When a (110)-oriented GaPdY₂ surface (P4/mmm) (slab thickness = 9.9 Å) is calculated with r2SCAN+SOC, the surface energy γ is 1.12 J/m².

When AgAu (P-3m1) is calculated with HSE (remark: doubtful), the average DOS within approximately ±0.4 eV of the Fermi level is 0.293 states/eV per atom.

When imiterite (Ag₂HgS₂) (P2₁/c) is calculated with r²SCAN, the volume is 20.8 Å^3/atom. When Ag2HgS2 (P21/c) is measured, the volume is 20.34 Å³/atom (diffraction).

When an As substitutional on P in PTeY₂ (R-3m) (14.3% As doping) is calculated with r2SCAN+SOC, the average DOS within approximately ±0.4 eV of the Fermi level is 0.351 states/eV per atom.

We ran HSE on MoN₃Y (C2/c) and found that its computed E_gap is 2.99 eV.

When a (110)-oriented Nowotny–Juza AsLiZn surface (slab thickness = 12.5 Å) is calculated with HSE, the E_vac − E_VBM is 4.38 eV.

When a Co substitutional on Fe in B₂Fe₂Ni (P4/mbm) (1 out of 16) is calculated with r²SCAN, the average DOS within approximately ±0.4 eV of the Fermi level is 0.524 states/eV per atom, the spin polarization P close to the Fermi level is -31.91 %, the net spin magnetization integrated over the cell is 36.51 Bohr magnetons and the largest local spin magnetic moment μ_spin is 2.249 Bohr magnetons.

We ran LDA (VWN) on CoNi₄Pd₂Pt₂ (Imm2) and found that its average DOS within approximately ±0.4 eV of the Fermi level is 1.478 states/eV per atom, its spin polarization P close to the Fermi level is -53.25 % and its largest local spin magnetic moment μ_spin is 1.923 Bohr magnetons.